{"formula": "CsSrH2F", "sg": "No. 123", "case": "+1% biaxial strain in the (001) plane", "xc": "OFR2", "computed band gap [eV]": 2.9}
{"formula": "AgIn3Sb2Te2", "sg": "No. 115", "case": "+1% biaxial strain in the (001) plane", "xc": "GAM", "volume [Å³/atom]": 39}
{"formula": "Cu2ZnSiO4", "sg": "No. 12", "xc": "r²SCAN+D3(BJ)", "mean electron effective mass [m_e]": 0.54}
{"formula": "titanium oxide TiO2", "sg": "No. 160", "xc": "r²SCAN+D3(BJ)", "lowest optical phonon at the zone centre (negative if imaginary) [cm⁻¹]": -262.9}
{"formula": "wurtzite ZnTe", "case": "+1.5% biaxial strain in the (10-10) plane", "experiment": "ZnTe (P63mc): band gap 2.3 eV (nanostructure, micro-photoluminescence of single nanowires at room temperature)", "xc": "HSE06 hybrid DFT", "computed band gap [eV]": 2.1}
{"formula": "V2Cr3", "sg": "I4/mmm", "case": "-1% biaxial strain in the (110) plane", "xc": "r²SCAN+rVV10", "density of states within about 0.2 eV of the Fermi level [states/eV per atom]": 0.623, "energy relative to the unstrained cell [meV/atom]": 2.489, "mean in-plane stress, positive in tension [GPa]": -3.411}
{"formula": "NaSeO4", "sg": "No. 2", "xc": "HSE06 hybrid DFT", "mean electron effective mass [m_e]": 0.84}
{"formula": "La3P2S", "sg": "No. 71", "xc": "WC", "remark": "without LO-TO splitting", "highest zone-center phonon frequency [cm-1]": 263}
{"formula": "InGa5P3Sb3", "sg": "No. 156", "case": "at 2 GPa", "xc": "r2SCAN meta-GGA", "lattice constant a [Å]": 4.082, "lattice constant c [Å]": 20.45, "density [g/cm³]": 5.187, "mean distance to the nearest neighbour [Å]": 2.468, "shortest distance from Sb to its first shell of neighbours [Å]": 2.556, "longest distance from Sb to its first shell of neighbours [Å]": 2.696}
{"formula": "bismuth antimonide BiSb3", "sg": "No. 166", "xc": "r2SCAN meta-GGA", "lowest optical phonon at the zone centre (negative if imaginary) [cm⁻¹]": 38.39}
{"formula": "CdBiS2Br", "sg": "No. 12", "xc": "r2SCAN meta-GGA", "lowest optical phonon at the zone centre (negative if imaginary) [cm⁻¹]": 31.20, "mean electronic relative permittivity": 7.383, "long-wavelength refractive index (mean over directions)": 2.717}
{"formula": "W4C2SiGe", "sg": "No. 187", "case": "on the lattice of Ta4C2SiGe", "xc": "TM", "density of states within about 0.2 eV of the Fermi level [states/eV per atom]": 0.534}
{"formula": "kesterite-type Cu2ZnGeS4", "case": "+3% biaxial strain in the (110) plane, other dimensions held", "experiment": "unstrained Cu2ZnGeS4 (I-4): band gap 2.25 eV (single crystal, spectroscopic ellipsometry at room temperature)", "xc": "GLLB-SC", "computed band gap [eV]": 1.7}
{"formula": "LiCu3SSe", "sg": "P3m1", "xc": "PET-OMAD-S (machine-learned potential)", "lowest optical phonon at the zone centre (negative if imaginary) [cm⁻¹]": -83.26}
{"formula": "Li2CaCl2Br2", "sg": "No. 65", "xc": "PBEsol+D3(BJ)", "formation energy [eV/atom]": -2.2}
{"formula": "SrCa2O3", "sg": "P-3m1", "xc": "DFT (PBEsol)", "bulk modulus [GPa]": 107}